DFT results

| formula | symmetry | case | theory | remark | result | observed |
|---|---|---|---|---|---|---|
| HfTaNb4B8 | C2/m | - | SCAN | - | near-Fermi-level density of states (DOS, window half-width ≈ 0.4 eV) 0.239 states/eV per atom | - |
| ZnHfN2 | I-42d | S substituting for N, 1 in 16 | DFT (PBEsol) | - | energy of substitution 1.17 eV | - |
| Pt3Cu4 (001) | I4/mmm | slab thickness = 12.1 Å | DFT (r2SCAN) | - | near-Fermi-level density of states (DOS, window half-width ≈ 0.2 eV) 0.580 states/eV per atom | - |
| Hf2Ti2VSe10 | - | As on the Se site (next to 1 Hf and 2 Ti) in a sheet, 10% As doping | rMS-RPBEl | - | near-Fermi-level density of states (DOS, window half-width ≈ 0.4 eV) 0.326 states/eV per atom; degree of spin polarisation around EF 31.69 %; total spin magnetic moment of the cell 1.01 Bohr magnetons; maximum site-projected spin moment 1.258 Bohr magnetons | - |
| PdPt3Ge2 | Pmc2_1 | - | DFT (r2SCAN) | - | cell parameter a 3.733 Å; b 7.580 Å; c-axis length 6.593 Å; mass density 14.90 g/cm³; average distance from each atom to its closest neighbor 2.437 Å; shortest interatomic distance 2.395 Å | - |
| InGaPSb | Pmm2 | neutral Sb-on-Ga antisite (next to 2 P and 2 Sb), 32-atom host supercell, chemical potentials taken from the elemental phases | hybrid DFT (HSE06) | doubtful: it includes the strain energy of another functional's geometry | ΔEf 1.71 eV | - |
| cubic BaSnO3 | - | - | DFT (r2SCAN) | - | calculated bandgap energy 1.55 eV | band gap = 2.95 eV (cubic perovskite, single crystal, optical transmission) |
| SrMoF6 | P312 | Ba on the Sr site, substituted fraction x = 1/6 | DFT (r2SCAN) | - | total spin magnetic moment of the cell 12 Bohr magnetons; maximum site-projected spin moment 1.260 Bohr magnetons | - |
| IrPt4Pd3 (100) | I4/mmm | slab thickness = 5.8 Å | PET-OMat-S (machine-learned potential) | - | surface formation energy 1.90 J/m² | - |
| MgZnSe2 | P3m1 | Sb on the Se site (next to 1 Mg and 3 Zn), substituted fraction x = 1/18 | HSE03 | - | calculated largest spacing between adjacent energy levels near the Fermi level 1.510 eV; total spin magnetic moment of the cell 1 Bohr magnetons; maximum site-projected spin moment 0.254 Bohr magnetons | - |
| GdCuOSe (100) | P4/nmm | slab thickness = 7.8 Å | DFT (PBEsol) | - | average distance from each atom to its closest neighbor 2.263 Å; distance between the top and bottom atomic planes of the slab 5.957 Å; shortest interatomic distance 2.117 Å | - |
| MgLa2Au3Ga4 | P-4m2 | neutral Ga-site vacancy (site 2 of 3), supercell size: 30 atoms | DFT (PBEsol) | - | near-Fermi-level density of states (DOS, window half-width ≈ 0.4 eV) 0.560 states/eV per atom | - |
| SrCaNCl (11-20) | R3m | slab thickness = 7.5 Å | hybrid DFT (HSE06) | - | surface formation energy 0.81 J/m² | - |
| Zr2ZnIn (100) | I4/mmm | slab thickness = 10.8 Å | DFT (PBEsol) | - | near-Fermi-level density of states (DOS, window half-width ≈ 0.2 eV) 1.022 states/eV per atom | - |
| LaPtI | P-3m1 | sheet, 2 layers | LDA (VWN) | - | calculated direct gap Eg,dir 1.211 eV | - |
| Mg4Rh2Ag3 | P-3m1 | - | PBEsol+DMFT | - | calculated bandgap energy 0.00 eV | - |
| Ba3Ca3AsP5 | R3 | - | DFT (PBEsol) | - | V/N 28.4 A^3/atom | - |
| MoVS3Se | Pmm2 | neutral Mo-on-vanadium antisite (next to 2 S and 4 Se), supercell size: 24 atoms | r2SCAN+D3(BJ) | - | near-Fermi-level density of states (DOS, window half-width ≈ 0.4 eV) 0.439 states/eV per atom | - |
| Cd2HgS2Se (100) | Cmc2_1 | slab thickness = 12.6 Å | DFT-LDA | doubtful: it includes the strain energy of another functional's geometry | surface formation energy 0.45 J/m² | - |
| MnAl | - | (100) surface slab, thickness ≈ 8 Å, indices referred to the ordered cell, Sn substituted for the outermost Al | optB86b-vdW+SOC | - | WF 4.35 eV | - |
| Sc4AgZn2Al | R-3m | neutral Zn-site vacancy, 32-atom host supercell, chemical potentials taken from the elemental phases | DFT (PBEsol) | - | ΔEf 1.66 eV | - |
| Ba4SbBr5 (110) | C2/m | slab thickness = 19.0 Å | DFT (PBEsol) | - | calculated bandgap energy 1.43 eV | - |
| Ba2SrGa | P4/mmm | Rb on the Ba site, substituted fraction x = 1/16 | DFT (r2SCAN) | - | near-Fermi-level density of states (DOS, window half-width ≈ 0.4 eV) 0.958 states/eV per atom | - |
| Ti2TaMo2 | R-3m | neutral Ti vacancy, 35-atom cell | DFT (PBEsol) | - | near-Fermi-level density of states (DOS, window half-width ≈ 0.4 eV) 1.105 states/eV per atom | - |
| Ti2NbZn (100) | I4/mmm | slab thickness = 7.9 Å | DFT (PBEsol) | - | WF 4.18 eV | - |
| Rh4Co (10-11) | R-3m | slab thickness = 6.9 Å | BEEF-vdW | - | calculated bandgap energy 0.00 eV | - |
| BaPtAl2 (001) | Cmcm | slab thickness = 14.6 Å | r2SCAN+SOC | - | WF 3.35 eV | - |
| CaYPS | R3m | - | MACE-MPA-0 (machine-learned potential) | - | Hill-averaged shear modulus GH 45.24 GPa; VRH-averaged elastic modulus E 110.6 GPa; elastic constant C11 126.3 GPa; elastic constant C12 32.97 GPa; elastic constant C13 41.55 GPa; elastic constant C33 112.5 GPa | - |
| HMnOCl | Cmc21 | Zn substituting for Mn, 1 in 8 | r2SCAN+rVV10 | - | total spin magnetic moment of the cell 5 Bohr magnetons; maximum site-projected spin moment 4.384 Bohr magnetons | - |
| BaCo2S3 | Cmcm | Cl substituting for S (4-fold site), 1 in 12 | PBEsol+DMFT | - | maximum long-time d-shell magnetic moment in the paramagnetic phase 1.533 Bohr magnetons; maximum short-time (τ = 0) d-shell moment 1.854 Bohr magnetons | - |
| La2PdNi3Ga4 | P-4m2 | neutral Ga-site vacancy (site 2 of 3), 30-atom host supercell, chemical potentials taken from the elemental phases | DFT (PBEsol) | - | ΔEf 2.29 eV | - |
| Pd8SbTe2 | C2/m | (100) surface, 21.4 Å film | DFT (r2SCAN) | - | average distance from each atom to its closest neighbor 2.680 Å; distance between the top and bottom atomic planes of the slab 20.31 Å; shortest interatomic distance 2.597 Å | - |